PW91 run on PtSe2, sheet, on the lattice of ZrSe2 finished: computed direct gap E_g,dir = 1.420 eV
PBE run on baddeleyite-type HfO2 finished: computed direct gap E_g,dir = 4.021 eV [experiment: smallest direct gap = 5.61 eV (monoclinic, powder, 300 K, diffuse reflectance)]
revPBE run on LiNiO6Br [P312] finished: computed direct gap E_g,dir = 1.218 eV
GFN1-xTB (tight binding) run on TiS2, sheet finished: computed direct gap E_g,dir = 0.494 eV
PBEsol run on cubic perovskite PbSnO3 [Pm-3m], at 3 GPa finished: computed direct gap E_g,dir = 2.729 eV [experiment: PbSnO3 (Fd-3m) at ambient pressure: band gap = 2.8 eV (powder, UV-vis diffuse reflectance)]
B3LYP run on ilmenite-type ZnSnO3 [R-3] finished: computed direct gap E_g,dir = 3.650 eV [experiment: band gap = 3.7 eV (powder, optical absorption)]
PW91 run on CsRbZrCl6 [F-43m], -1.6% uniaxial strain along [110] finished: computed direct gap E_g,dir = 3.633 eV
HSE06 run on HfS2, two-dimensional crystal finished: computed direct gap E_g,dir = 2.984 eV
LDA run on 3C-SiC, -1.5% (110) biaxial strain finished: computed direct gap E_g,dir = 4.340 eV [experiment: unstrained SiC (3C, F-43m): smallest direct gap = 6.0 eV (298 K)]
PBE run on CuAl5S8 thiospinel finished: computed direct gap E_g,dir = 1.430 eV
HSE06@PBE run on ordered Mg0.5Zn0.5Cl2 [P2/m] finished: computed direct gap E_g,dir = 5.732 eV
RPBE run on otavite (CdCO3), +1.5% (0001) biaxial strain finished: computed direct gap E_g,dir = 3.435 eV
PBE run on SiGe3O8 [Immm], -3% biaxial strain in the (001) plane, other dimensions held finished: computed direct gap E_g,dir = 2.787 eV
PBEsol0 run on Cd2SeTe [P-4m2] finished: computed direct gap E_g,dir = 1.974 eV
B3LYP run on zinc-blende Si0.5Sn0.5 finished: computed direct gap E_g,dir = 1.915 eV
optB88-vdW run on PtTe2, two-dimensional crystal, biaxially strained in plane by +1% finished: computed direct gap E_g,dir = 1.064 eV
TASK run on WS2 [P63/mmc], fixed WSe2 cell finished: computed direct gap E_g,dir = 1.566 eV [experiment: WS2 (P63/mmc): smallest direct gap = 1.97 eV (roughly, as the A exciton's energy, at an unstated temperature, by spectroscopic ellipsometry, on exfoliated multilayer flakes)]
LDA run on rutile SnO2, [100]–[001] shear strain: +2.25% finished: computed direct gap E_g,dir = 0.520 eV [experiment: unstrained SnO2 (P42/mnm): band gap = 3.5 eV (approximate)]
r2SCAN+rVV10 run on InVO4 [I41/amd] finished: computed direct gap E_g,dir = 3.002 eV
PBE+D4 run on Ba2H3NO6 [P-62m], +2% uniaxial strain along [0001], other dimensions held finished: computed direct gap E_g,dir = 2.735 eV
rSCAN run on ordered Mg0.5Cd0.5In2O4 [F-43m], fixed MgCdGa4O8 cell finished: computed direct gap E_g,dir = 2.797 eV
HSE06 run on BiScSeTe2, two-dimensional crystal finished: computed direct gap E_g,dir = 1.431 eV
r²SCAN run on HfSiO4 [Imm2], pressure: 7.5 GPa finished: computed direct gap E_g,dir = 5.263 eV
GW (G₀W₀@PBE) run on MgTiO3 [P4mm] finished: computed direct gap E_g,dir = 5.065 eV [experiment: MgTiO3 (geikielite, R-3): band gap = 3.7 eV]